Calculated properties

Calculations on SrMnTc2O6 (space group Pc) with r²SCAN+U yield an atomic volume of 12 Å^3/atom.
Calculations on NaAlTe2 (space group I4/mcm) with r²SCAN+rVV10 yield an E_form of -0.8 eV atom⁻¹.
Calculations on NiFe3O5F (space group C2) with r²SCAN+U fit to orders yield a magnon bandwidth W from a fit to the energies of magnetic configurations of 111 meV, a Curie-Weiss temperature from energy mapping of -927 K, a magnon velocity from energy mapping of 30.7 km s⁻¹ and a molecular-field Néel point (fit to ordered spin states) of 965 K.
Calculations on KTl3CrF5 (space group R32) with r²SCAN+U yield a magnetic moment per atom of 0.0 μB per atom.
With optB86b-vdW, we obtain for LiHCl2 (space group Pnnm) a magnetic moment per atom of 0.0 μB per atom.
Calculations on Sr3CaF8 (space group Pm-3m) with GGA-PBE yield a ρ of 3.93 g cm⁻³ and a cohesive energy of 5.25 eV atom⁻¹.
Calculations on NiSn (space group P63/mmc) with GGA-PBE yield an atomic volume of 18 Å^3/atom. In experiments on it, the volume is 18.18 Å³/atom (diffraction).
With r²SCAN+rVV10, we obtain for LiSrP (space group P-6m2) a magnetic moment per atom of 0.0 μB per atom.
Calculations on Fe3CoB2 (space group Fmm2) with GGA-PBE yield an E_form of -0.3 eV atom⁻¹.
With r²SCAN, we obtain for Si2O3(OH)2 (space group Cmc21) an ion-clamped dielectric constant (r²SCAN) of 2.15.
Calculations on cadmium metaborate (CdB2O4) (space group C2) with r²SCAN yield a computed smallest direct gap of 4.24 eV.
Calculations on Ti2GaC MAX phase (space group P63/mmc) with r²SCAN yield a shear elastic modulus of 119 GPa and a Young's modulus of elasticity of 283 GPa.
Calculations on LuAgSe2 (space group I41md) with r²SCAN+D4 yield a ρ of 7.81 g cm⁻³. In the lab, LuAgSe2 (orthorhombic, AgErSe2 type, P212121) shows a density of 7.64 g/cm³ (X-ray density).
Calculations on Ra2VSi2O7Cl (space group P4bm) with r²SCAN+U yield a shear elastic modulus of 54 GPa and a Young's modulus of elasticity of 135 GPa.
Calculations on LaZn2 (space group P6/mmm) with r²SCAN yield a ρ of 6.53 g cm⁻³, a cohesive energy of 2.66 eV atom⁻¹ and a DOS(E_F) of 0.92 per eV per atom.
Calculations on La2SnO2S3 (space group Cmc21) with r²SCAN yield an atomic volume of 21 Å^3/atom.
Calculations on LiPtAu2O4 (space group P2/m) with r²SCAN yield a ρ of 11.21 g cm⁻³, an energy relative to competing phases of 4 meV per atom and a DOS(E_F) of 0.45 per eV per atom.
Calculations on Yb3Mg3Ga2Ge (space group P-62m) with r²SCAN yield a magnetic moment per atom of 0.0 μB per atom.
With HSE, we obtain for Li2InAlS4 (space group Pc) a computed smallest direct gap of 4.06 eV.
Calculations on Mg4Mn3Ni6Sb7 (space group R3) with r²SCAN yield a largest atomic magnetic moment of 3.93 Bohr magnetons, a saturation magnetization of 0.37 T, an unsigned degree of spin polarisation at E_F of 12 % and a lowest energy among non-FM spin configurations, referenced to FM of 44 meV per magnetic atom.
Calculations on Hf6Co16Si7 (space group Fm-3m) with r²SCAN yield a ρ of 10.17 g cm⁻³, an energy relative to competing phases of -64 meV per atom, a cohesive energy of 5.66 eV atom⁻¹ and a DOS(E_F) of 0.39 per eV per atom.
Calculations on CuAuSe4 (space group P21/m) with GGA-PBE yield an atomic volume of 23 Å^3/atom. In experiments on it, the volume is 21.67 Å³/atom (diffraction).
Calculations on Rb2PdBiAs (space group Ama2) with HSE yield a computed band gap of 1.3 eV.
Calculations on NaRe2O7 (space group I4/mmm) with r²SCAN yield a ρ of 7.06 g cm⁻³, an energy relative to competing phases of 154 meV per atom, a cohesive energy of 5.35 eV atom⁻¹ and a DOS(E_F) of 0.08 per eV per atom.